Ba$_3$Ga$_4$O$_9$ in P$\bar{1}$, No. 2
functional: r2SCAN
formation energy: -2.53 eV per atom

Ga$_3$Mg$_3$Zn$_2$ in Pmmm, No. 47
functional: r2SCAN
formation energy: -0.06 eV per atom

Bi$_5$Na$_4$Sn$_2$ in P2/m, No. 10
functional: r2SCAN+rVV10
formation energy: -0.14 eV per atom

GaAlAsP in I212121
functional: r2SCAN
formation energy: -0.58 eV per atom

B$_3$Li$_2$Mn$_3$O$_9$ in P1, No. 1
functional: r2SCAN+U
formation energy: -2.37 eV per atom

LaNbO$_6$Te in P$\bar{1}$, No. 2
functional: HSE06
formation energy: -2.51 eV per atom

La$_3$O$_6$Y in R$\bar{3}$, No. 148
functional: HSE06
formation energy: -3.58 eV per atom

CaMgS$_2$ in R$\bar{3}$m, No. 166
functional: r2SCAN
formation energy: -2.04 eV per atom

Cu$_5$Mn$_7$O$_{16}$ in C2/m, No. 12
functional: r2SCAN+U
formation energy: -1.54 eV per atom

Ca(IO$_3$)$_2$·H$_2$O in P2$_1$/c, No. 14
functional: r2SCAN0
formation energy: -1.04 eV per atom
measured: formation enthalpy -1.117 eV/atom (298 K)

Cd$_5$S$_4$Se in I$\bar{4}$, No. 82
functional: r2SCAN+rVV10
formation energy: -0.77 eV per atom

AlGaN$_2$Ti$_4$ in P$\bar{6}$m2, No. 187
functional: r2SCAN
formation energy: -1.31 eV per atom

Ni3V2O8 in Cmce
functional: r2SCAN
formation energy: -1.97 eV per atom

HgMgP$_4$Si$_2$ in I$\bar{4}$, No. 82
functional: r2SCANh
formation energy: -0.34 eV per atom

YF3 in P-3c1
functional: r2SCAN
formation energy: -4.46 eV per atom
measured: YF3 (Pnma): formation enthalpy -1718 kJ/mol (298.15 K, calorimetry)

FO$_7$Ta$_3$ in Cmm2, No. 35
functional: r2SCANh
formation energy: -3.18 eV per atom

La3YTi4O14 in R-3m
functional: r2SCAN
formation energy: -3.59 eV per atom

Ba3SrMg2Si4O14 in Cm
functional: r2SCAN
formation energy: -3.23 eV per atom

Sc3Ru2Ge3 in Cmcm
functional: r2SCAN
formation energy: -0.81 eV per atom

Ta$_2$Te$_3$ in C2/m, No. 12
functional: r2SCAN+rVV10
formation energy: -0.42 eV per atom

Hf$_2$Zn in I4/mmm, No. 139
functional: r2SCAN
formation energy: -0.21 eV per atom

CaMnSb2 in P4/nmm
functional: r2SCAN
formation energy: -0.69 eV per atom

Heusler NiRh$_2$Sn
functional: r2SCAN
formation energy: -0.27 eV per atom

Dy$_2$O$_7$V$_2$ in Fd$\bar{3}$m, No. 227
functional: HSE06
formation energy: -3.16 eV per atom